hexagonal Pt5Ta (space group P-62m)
functional: PBEsol
volume per atom: 15.3 Å³ per atom

tetragonal Sr4PBiO (space group I4mm)
functional: HSE06
volume per atom: 29.4 Å³ per atom

In3BP4 (space group Imm2), +1.2% biaxial strain in the (001) plane
functional: PET-MAD-S 1.6 (machine-learned potential)
volume per atom: 23.0 Å³ per atom

rhombohedral SnMg3Se2Te2 (space group R3m), (11-20) biaxial strain, ε = -1.2%
functional: PBEsol
volume per atom: 24.2 Å³ per atom

Ca2Cu2BiSb (space group P-4m2)
functional: LDA
volume per atom: 22.1 Å³ per atom

rhombohedral Zn2Hg3Se5 (space group R3m)
functional: Stillinger-Weber (force field)
volume per atom: 25.8 Å³ per atom

RaAs2O6 (space group P-31m)
functional: r2SCAN
volume per atom: 14.1 Å³ per atom

orthorhombic Sn3MgSe3Te (space group Pmm2)
functional: r2SCAN
volume per atom: 27.3 Å³ per atom

monoclinic ZnAg2Zr2F14 (space group C2/m)
functional: SevenNet-l3i5 (machine-learned potential)
volume per atom: 15.3 Å³ per atom

hexagonal Cu3Co2Hf3 (space group P-62m)
functional: r2SCAN
volume per atom: 15.1 Å³ per atom

M'-TaYO4
functional: PBEsol
volume per atom: 12.1 Å³ per atom
lab value: volume = 12.25 Å³/atom (diffraction)

rhombohedral Al6InP7 (space group R3m)
functional: r2SCAN
volume per atom: 21.2 Å³ per atom

cubic PdMnFe2 (space group Fm-3m), at 10 GPa
functional: MS-PBEl
remark: doubtful: the cell isn't fully relaxed
volume per atom: 12.1 Å³ per atom

hexagonal MnNbC (space group P-62m)
functional: r2SCAN
volume per atom: 10.4 Å³ per atom

LaCdIn2Al4 (space group P4/mmm)
functional: mBEEF
volume per atom: 23.0 Å³ per atom

hexagonal PdCN2 (space group P63/mmc)
functional: r2SCAN
volume per atom: 11.2 Å³ per atom

monoclinic BiAg2PO6 (space group C2/m)
functional: PET-MAD-S 1.6 (machine-learned potential)
volume per atom: 13.9 Å³ per atom

KSrGeO3F (space group P-6m2)
functional: LDA
volume per atom: 17.8 Å³ per atom

tetragonal SnNiAu2 (space group P4/mmm)
functional: GAM
volume per atom: 17.6 Å³ per atom

monoclinic Sn4PbO9 (space group C2)
functional: MACE-MPA-0 (machine-learned potential)
volume per atom: 16.1 Å³ per atom

orthorhombic SnSr3Te4 (space group Pmm2)
functional: r2SCAN
volume per atom: 36.9 Å³ per atom

orthorhombic Ni2Co2Fe3Mn (space group Amm2), at 10 GPa
functional: PBEsol
volume per atom: 10.2 Å³ per atom

orthorhombic AlCd2AgS4 (space group Aem2)
functional: r2SCAN
volume per atom: 23.3 Å³ per atom

SrPtSn (space group P213)
functional: LDA
volume per atom: 26.9 Å³ per atom
lab value: SrPtSn (Pnma): volume = 23.97 Å³/atom (diffraction)